| crystal | space group | system | functional | result | observed |
|---|---|---|---|---|---|
| rock-salt tin arsenide | - | (100) surface plane | DFT-r2SCAN | WF 4.28 eV | - |
| Laves phase Ni3SiTi2 | - | - | G₀W₀@r2SCAN | hot-electron lifetime at 2 eV (G0W0) 3.3 fs; inelastic mean free path (IMFP) of 2 eV electrons from G₀W₀ 0.7 nm; inelastic mean free path (IMFP) of 5 eV electrons from G₀W₀ 0.4 nm; τ_h at 2 eV (G₀W₀) 4.3 fs; inelastic mean free path (IMFP) of 2 eV holes from G₀W₀ 0.78 nm | - |
| calcium copper tin oxide CaCu3Sn4O12 | Im-3 | - | a learned potential, harmonic, on a structure that the potential relaxed and DFT didn't | lowest Γ-point optical phonon frequency from a machine-learned potential (negative if imaginary) 104 1/cm; highest Γ-point phonon frequency without LO-TO splitting (machine-learning potential) 725 1/cm; minimum phonon frequency over cell-doubling q-points with a machine-learned interatomic potential (negative values denote imaginary frequencies) 86 1/cm; imaginary soft-mode frequency from an ML potential (most negative value, 0 if none) 0 1/cm; upper limit of the phonon spectrum predicted by an ML potential 750 1/cm; average phonon frequency from a machine-learning interatomic potential 363 1/cm | - |
| CaO8Se2U | P-1 | - | HSE06+D3 | calculated band gap 3.82 eV | - |
| Cd3SeTe2 | Cc | - | r2SCAN+rVV10 | theoretical density 5.74 g/cm³; energy relative to competing phases 7 meV atom⁻¹; E_coh 2.53 eV per atom | - |
| intermetallic TaCo3Ga2 | P-3m1 | (10-10) surface plane | DFT-r2SCAN | γ_surf 2.31 J/m² | - |
| intermetallic NbTcBe4 | F-43m | - | DFT-r2SCAN | V/N 10.5 A^3/atom | - |
| cesium aluminum oxide Cs3AlO3 | P2_1/c | gap: HSE06, wavelength: 589, thickness: 500 | r2SCAN with independent particles and HSE06's gap, at long wavelengths | zero-frequency IPA refractive index n(0) 1.756; independent-particle birefringence Δn in the long-wavelength limit 0.031 | - |
| InAlP2 | P-4m2 | - | DFT-HSE06 | calculated minimum direct band gap 2.48 eV; calculated fundamental gap including spin–orbit effects 2.21 eV; theoretical density 3.69 g/cm³; energy relative to competing phases 16 meV atom⁻¹ | Al0.5In0.5P (alloy, F-43m): smallest direct gap 2.69 eV (film, 5 K) |
| lithium cadmium tin sulfide Li2CdSnS4 | I-4 | - | DFT-HSE06 | calculated band gap 3.20 eV | Li2CdSnS4 (Pmn21): band gap 3.26 eV (powder, diffuse reflectance) |
| nickel platinum silicide NiPt3Si4 | P2_1/m | - | DFT-r2SCAN | coherence length ξ of the defect-free superconductor calculated with the r2SCAN functional 5594 nm; defect-free London length λ_L with the r2SCAN functional 52 nm; r2SCAN product λ⟨ω²⟩ of EPC constant and mean square phonon frequency 171 meV²; logarithmic moment ω_log of the Eliashberg spectral function at the r2SCAN level 15.3 meV | - |
| ordered Ga0.25Al0.75Sb | P-43m | - | HSEsol | V/N 28.6 A^3/atom | - |
| calcium molybdenum oxide Ca3MoO6 | P2_1/c | - | r2SCANh | V/N 12.7 A^3/atom | - |
| iron cobalt silicide Fe5Co6Si | Immm | - | r2SCAN+DMFT at 600 K with a fixed double counting, paramagnetic, with an assumed rate for phonons | ρ_DMFT(600 K) 124 micro-ohm cm; thermopower S (DMFT, PM phase, 600 K) -15 uV/K | - |
| sodium vanadium jarosite (H6NaO14S2V3) | - | - | r2SCAN+U | calculated minimum direct band gap 1.50 eV | - |
| Co2VAl | Fm-3m | - | DFT-r2SCAN | ω_p,mid/ω_p,max (principal values) 1; solar absorptance α_s (flat surface) 45 %; visible light transmission (VLT) at 10 nm film thickness 6 %; Q_LSP (−ε′/ε″) at 532 nm 0.00; spectral reflectance at 532 nm 68 %; reflectance difference between polarizations at 532 nm 0 points | - |